When tetragonal GaAl2P3 [I-4m2] is calculated with LDA, the shear modulus (Hill average) is 51.42 GPa, the Young's modulus (Hill average) is 129.4 GPa, the elastic constant C11 is 168.0 GPa, the elastic constant C12 is 34.58 GPa and the elastic constant C13 is 65.45 GPa.
When tetragonal CdSnO2 [P4mm] (lattice fixed to that of MgSnO2) is calculated with PBE+D3(BJ) (remark: doubtful), the computed band gap is 0.4 eV.
When hexagonal ScFeGe [P-62m] (uniaxially strained by +0.8% along [0001]) is calculated with PBE, the net magnetic moment is 0.6 μB per atom.
When monoclinic Ge2SSe [P21/c] is calculated with PET-MAD-S 1.6 (machine-learned potential) (remark: doubtful: it includes the strain energy of another functional's geometry), the formation energy is -0.2 eV per atom.
When LaLuSc2O6 [I-42m] is calculated with SevenNet-l3i5 (machine-learned potential), the formation energy is -3.4 eV per atom.
When NbSSe [P-6m2] is calculated with r²SCAN+rVV10 (remark: doubtful: it includes the strain energy of another functional's geometry), the formation energy is -1.1 eV per atom.
When orthorhombic HfZr2TiO8 [C222] is calculated with PET-OMat-S (machine-learned potential), the volume is 14 Å³ per atom.
When monoclinic WTi3O8 [C2/m] is calculated with PBE, the lattice constant a is 9.440 Å, the lattice constant b is 5.923 Å, the lattice constant c is 4.708 Å, the density is 5.747 g/cm³, the mean distance to the nearest neighbour is 1.974 Å and the β of the conventional cell is 91.04 °.
We ran LDA on rock salt ZrS [Fm-3m] and found that its volume is 17 Å³ per atom. When ZrS (P4/nmm) is measured, the volume is 19.88 Å³/atom (diffraction).
We ran PBE+D3(BJ) on Cd2AsI [R3m] and found that its formation energy is -0.3 eV per atom.
When orthorhombic Al4SbAs3 [Pmm2] is calculated with PBE, the computed smallest direct gap is 0.880 eV.
When rock-salt ZrN [Fm-3m] is calculated with optB88-vdW, the volume is 12 Å³ per atom. In experiments on it, the volume is 11.99 Å³/atom (diffraction).
We ran r2SCAN on cubic GaSn3 [Fm-3m] (remark: doubtful) and found that its mean Fermi velocity is 10.09 10⁵ m/s.
We ran PBE on rhombohedral Au2CdMnCl6 [R3] and found that its largest spin moment on one atom is 4.303 μB.
We ran PET-OMat-S (machine-learned potential) on a 2D slab of TaSe2 (strained +2% along both in-plane axes) (remark: without LO-TO splitting) and found that its highest zone-center phonon frequency is 236 cm⁻¹.
When tetragonal MgZnO2 [P-4m2] is calculated with PBE, the volume is 12 Å³ per atom.